First-principles data

[r2SCAN] NiCuO₂ (P3₁21) (remark: the magnetic order is undecided): net magnetic moment = 0.00 μB/atom
[r2SCAN] FeZr₆Sb₂ (P6̄2m), spin-unpolarized: density = 7.35 g/cm³, cohesive energy = 5.40 eV/atom, states at Fermi level = 0.926 per eV per atom
[r2SCAN+U] MgCdFeO4 (C2/c): formation energy = -1.83 eV/atom
[r2SCAN+D4] NbHf₃Te₂ (P4mm): volume = 24.1 Å³/atom
[r2SCAN+U] MnCa₂SbO₆ (P1̄): largest atomic moment = 3.35 μB, magnetisation = 0.00 T, lead of parallel spins over the best other order = -3 meV per magnetic atom
[r2SCAN] KVO3 (Pbcm): volume = 15.7 Å³/atom; vs measured: volume 15.87 Å³/atom (diffraction)
[G₀W₀@r2SCAN] AgYS₂ (R3̄m), start: r²SCAN: least direct gap by G0W0 from r2SCAN = 3.52 eV, excess of the least direct gap over the band gap by G0W0 from r2SCAN = 0.23 eV
[r2SCAN+rVV10] Cs2FeBr6 (Fm-3m): net magnetic moment = 0.44 μB/atom